Formula & Space group & Case & Method & Remark & Result & experiment \\
\hline
BaAg$_{2}$GaGe & I4mm & - & HSE06 & - & C$_{33}$ 81.13 GPa; C$_{44}$ 31.90 GPa; Poisson's ratio (Voigt–Reuss–Hill average) 0.289; v$_{L}$ (polycrystal) 3.583 km s⁻¹; v$_{t}$ (polycrystal) 1.953 km s⁻¹; Debye temperature from elastic constants 226.4 K & - \\
AsSeO & I4/mmm & - & r2SCAN & - & lowest q = 0 optical phonon frequency ν$_{opt}$ (minus sign if imaginary) -265.8 cm^-1 & - \\
Ta3Nb3As3Sb2P & C2 & at 2 GPa & r2SCAN & - & distance from niobium to the furthest atom in its first coordination sphere 2.733 angstrom; relative volume variation -1.180 % & - \\
3R-niobium diselenide & R3m & +1% biaxial strain in the (0001) plane & optB88-vdW & - & average DOS within approximately ±0.2 eV of the Fermi level 1.041 states/eV per atom; mean magnitude of the group velocity on the Fermi surface 2.109 10⁵ m/s; ΔE vs. the undeformed cell 2.757 meV atom⁻¹; average in-plane stress (tensile positive) 1.687 GPa & - \\
Gd3RbK2S6 (gadolinium rubidium potassium sulfide) & C2/m & - & r2SCAN & - & lowest q = 0 optical phonon frequency ν$_{opt}$ (minus sign if imaginary) 79.88 cm^-1 & - \\
CdBeZn$_{2}$O$_{4}$ & I$\bar{4}$2m & - & QSGW & - & calculated direct band gap 3.975 eV & - \\
Ti3AuN (titanium gold nitride) & Pm-3m & +1% biaxial strain in the (001) plane & HSE06 & - & average DOS within approximately ±0.2 eV of the Fermi level 0.353 states/eV per atom; degree of spin polarisation around E$_{F}$ 28.36 %; maximum site-projected spin moment 0.439 μ_B; ΔE vs. the undeformed cell -14.13 meV atom⁻¹; average in-plane stress (tensile positive) 0.437 GPa & - \\
Nb$_{6}$MoZn & I4/mmm & - & HSE06 & without LO-TO splitting & highest Γ-point phonon frequency 230 cm^-1 & - \\
Pb$_{2}$FeWO$_{6}$ & Fm$\bar{3}$m & - & LAK & - & calculated E$_{gap}$ 0.0 eV & - \\
ordered Si$_{0.5}$Sn$_{0.5}$ & Cm & at 6 GPa & r²SCAN+SOC & - & volume 25 Å^3/atom & - \\
3R-tantalum diselenide & - & +4.5% shear strain between [1-100] and [11-20] & TM & - & calculated E$_{gap}$ 0.0 eV & unstrained TaSe2 (R3m): band gap 0 eV (a metal, no gap) \\
Sc3AlSi2 & Immm & +1.12% shear strain between [100] and [010] & PBEsol & - & lowest q = 0 optical phonon frequency ν$_{opt}$ (minus sign if imaginary) 150.2 cm^-1 & - \\
Ba3SrSbBr5 & Imm2 & - & PET-OMat-S+D3(BJ) (machine-learned potential) & - & bulk modulus B 22 GPa & - \\
Li$_{2}$ZnSiSe$_{4}$ & I$\bar{4}$ & - & PET-MAD-S 1.6 (machine-learned potential) & - & lowest q = 0 optical phonon frequency ν$_{opt}$ (minus sign if imaginary) 66.27 cm^-1 & - \\
CdSnO$_{2}$ & I$\bar{4}$2d & on the lattice of CdZnO2 & r2SCAN & - & lowest q = 0 optical phonon frequency ν$_{opt}$ (minus sign if imaginary) -234.4 cm^-1 & - \\
YGdAl$_{4}$ & F$\bar{4}$3m & - & SOGGA & - & average DOS within approximately ±0.2 eV of the Fermi level 0.573 states/eV per atom; degree of spin polarisation around E$_{F}$ -21.81 %; maximum site-projected spin moment 6.923 μ_B & - \\
perovskite calcium stannate & - & - & r2SCAN & - & volume 12 Å^3/atom & volume 12.42 Å³/atom (diffraction) \\
Li$_{2}$PdIn & F$\bar{4}$3m & - & PET-OMAD-S (machine-learned potential) & - & bulk modulus B 65 GPa & - \\
Sc$_{2}$AlF$_{9}$ & P$\bar{3}$m1 & -0.8% biaxial strain in the (0001) plane & r²SCAN+D3(BJ)-ATM & - & lowest q = 0 optical phonon frequency ν$_{opt}$ (minus sign if imaginary) 38.23 cm^-1; direction-averaged optical dielectric constant 2.048; mean long-wavelength refractive index 1.431; birefringence (n$_{e}$ − n$_{o}$) 0.008 & - \\
Ga$_{2}$AlP$_{2}$Sb & P3m1 & at 3 GPa & HLE17 & - & calculated direct band gap 0.219 eV & - \\
Mg$_{4}$IrCu$_{3}$ & P4/mmm & - & PBEsol & without LO-TO splitting & highest Γ-point phonon frequency 318 cm^-1 & - \\
rubidium hexafluorotitanate & Fm$\bar{3}$m & on the lattice of Cs2TiF6 & r2SCAN & - & median optical transition energy E$_{med}$ 11.97 eV & - \\
ordered BaMgSe$_{0.5}$S$_{1.5}$ & Pmm2 & - & HSE06 & - & max. Γ phonon freq. (computed cell) 333.2 cm^-1; formation energy referenced to the Pmmn phases of BaMgS$_{2}$ and BaMgSe$_{2}$ -10.40 meV atom⁻¹ & - \\
wurtzite cadmium selenide & - & -1% biaxial strain in the (0001) plane & Stillinger-Weber (force field) & - & ΔE vs. the undeformed cell 2.010 meV atom⁻¹; average in-plane stress (tensile positive) -1.174 GPa & - \\